First-principles data

At the HSE06@PBE level, rutile-type SiO₂ (sheared by +1.2% between the [001] and [100] axes) shows a calculated minimum direct energy gap of 7.155 eV. In the lab, unstrained SiO2 (P42/mnm) shows an optical gap of 8.75 eV (single crystal, 290 K, optical absorption threshold).
According to GLLB-SC, GeSi2O6 (C222) (-1.5% biaxial strain in the (001) plane) has a calculated minimum direct energy gap of 7.829 eV.